DD-RSH-CAM run on SiC (space group Pmn21) finished: calculated bandgap = 3.42 eV [experiment: SiC (4H, P63mc): band gap = 3.26 eV (indirect)]
HSE06 run on tetragonal LaAc₃Al₄O₁₂ (space group P4/mmm, tetragonal) finished: calculated E_gap with SO coupling = 5.27 eV, density = 8.26 g/cm^3, energy relative to competing phases = 6 meV atom⁻¹
r²SCAN run on monoclinic AcTaO₄ (space group P2₁/c, monoclinic) finished: calculated bandgap = 4.55 eV
r²SCAN+U run on orthorhombic PbCu₂WO₆ (space group Pbca, orthorhombic) finished: modulus of rigidity = 30 GPa, Young's modulus = 77 GPa
r²SCAN run on garnet-type Ca₃Sc₂Ge₃O₁₂ finished: modulus of rigidity = 71 GPa, Young's modulus = 180 GPa
r²SCAN+rVV10 run on α-KrF₂ (space group I4/mmm, tetragonal), (310) surface plane (remark: perhaps lowered by a distortion) finished: surface energy = 0.18 J m⁻²
HSEsol run on Zn4Si10O23F2 (space group C2) finished: magnetic moment per atom = 0.00 Bohr magnetons per atom
Boltzmann equation in r²SCAN+rVV10 run on rhombohedral Cd₆InSb₄I₃ (space group R3, rhombohedral), temperature: 300 finished: average κ_lat (r2SCAN+vdW, 300 K) = 0.64 W m-1 K-1, lattice contribution to the thermal conductivity along the least conducting axis at 300 K, calculated by solving the BTE with the r²SCAN functional = 0.61 W m-1 K-1, max/min LTC anisotropy at 300 K (DFT-r2SCAN + BTE) = 1.07, average phonon linewidth-to-frequency ratio at 300 K from the Boltzmann transport equation with r2SCAN = 6.17 %, fraction of the phonon thermal conductivity carried by interband tunneling at 300 K (r2SCAN BTE) = 23.23 %
r²SCAN run on cubic ReO₃, (110) surface plane finished: surface energy = 0.87 J m⁻²
r²SCAN run on orthorhombic SrCN₂ (space group Pnma, orthorhombic) finished: r2SCAN electronic dielectric constant = 3.03
r²SCAN run on tetragonal NdPt₂B₂C (space group I4/mmm, tetragonal) finished: density = 11.89 g/cm^3, energy relative to competing phases = 17 meV atom⁻¹, total density of states (TDOS) at E_F = 0.35 per eV per atom
r²SCAN run on tetragonal Li₄RhH₄ (space group I4/m, tetragonal) finished: modulus of rigidity = 29 GPa, Young's modulus = 71 GPa
r²SCAN run on NaMo3O8 (space group Amm2) finished: lowest plasma energy E_p over electric-field directions = 1.04 eV, middle principal plasma frequency normalised by the highest = 0.71, solar absorptance of a flat surface = 40 %, luminous transmittance in daylight (10 nm film) = 89 %, plasmonic quality factor −ε_1/ε_2 at 633 nm = 2.40, power reflection coefficient at 633 nm = 77 %
r²SCAN run on rhombohedral Co₄Sn₆Te₃S₃ (space group R3̄, rhombohedral), temperature: 300 finished: phonon thermal conductivity κ_ph in the direction where it is highest, from the Boltzmann equation with r2SCAN at 300 K = 1.31 W m-1 K-1, average LTC at 300 K excluding isotope scattering, from r2SCAN Boltzmann transport calculations = 1.32 W m-1 K-1, four-phonon scattering fraction for heat-carrying modes at 300 K from the Boltzmann transport equation with r2SCAN = 18.0 %, thermal-conductivity-weighted median phonon mean free path at 300 K from r2SCAN BTE calculations = 26.4 nm, r2SCAN-BTE κ_l ∥ a at 300 K = 1.29 W m-1 K-1, component of the lattice thermal conductivity tensor along b at 300 K (DFT-r2SCAN, BTE) = 1.29 W m-1 K-1
r²SCAN+rVV10 run on tetragonal Sr₂LaY₂Se₄I₂ (space group I4mm, tetragonal) finished: calculated bandgap = 0.00 eV
r²SCAN run on monoclinic Al₄GeO₈ (space group C2/m, monoclinic) finished: phonon thermal conductivity κ_ph in the direction where it is highest, from the Boltzmann equation with r2SCAN at 300 K = 41.28 W m-1 K-1
Boltzmann equation in r²SCAN+rVV10, with Ba's mass set to 226 run on Ba2AuP (space group Fm-3m), temperature: 300, mass of: Ba, mass: 226.0 finished: κ_l,avg (300 K, BTE, r2SCAN, mass of one element modified) = 1.20 W m-1 K-1, r2SCAN Boltzmann-transport lattice thermal conductivity κ_l along the best-conducting direction at 300 K after mass substitution on one element = 1.20 W m-1 K-1, minimum over directions of the lattice thermal conductivity κ_l at 300 K from r2SCAN Boltzmann transport with mass substitution on one element = 1.20 W m-1 K-1, ratio of κ_ph along the most conductive direction to that along the least conductive at 300 K with one element assigned a different mass (Boltzmann transport, r²SCAN meta-GGA) = 1.00, κ_lat (avg., isotopically pure, 300 K, r2SCAN-BTE, mass of one element modified) = 1.21 W m-1 K-1, average phonon linewidth-to-frequency ratio at 300 K from the r2SCAN Boltzmann transport equation with the mass of one element modified = 3.05 %
r²SCAN run on orthorhombic CoO₂ (space group Pnma, orthorhombic) finished: volume = 9.1 Å³ per atom [experiment: CoO2 (Cm): volume = 10.12 Å³/atom (diffraction)]
r²SCAN+rVV10 run on Pt2SiS6 (space group P-31m) finished: bulk modulus = 48 GPa
r²SCAN run on orthorhombic CuTaW₂Te₆ (space group Cmc2₁, orthorhombic) finished: density = 9.18 g/cm^3, E_coh = 4.28 eV atom⁻¹
r²SCAN run on rhombohedral SnSb₄As₃ (space group R3m, rhombohedral), (202̄5) surface plane finished: surface energy = 0.28 J m⁻²
r²SCAN run on orthorhombic Ag₂ZnSiTe₄ (space group Pmn2₁, orthorhombic) finished: volume = 29.9 Å³ per atom
r²SCAN run on cubic Li₃Pd₄Be₁₆Al (space group P4̄3m, cubic) finished: modulus of rigidity = 112 GPa, Young's modulus = 260 GPa
derived from HSE06 and from r²SCAN's bands fitted to HSE06's (with spin-orbit coupling) run on tetragonal Li₂BaSiSe₄ (space group I4̄2m, tetragonal), temperature: 300, bands: hse06, carriers: holes, doping: 19 finished: calculated E_gap with SO coupling = 2.81 eV [experiment: band gap = 2.47 eV (tetragonal)]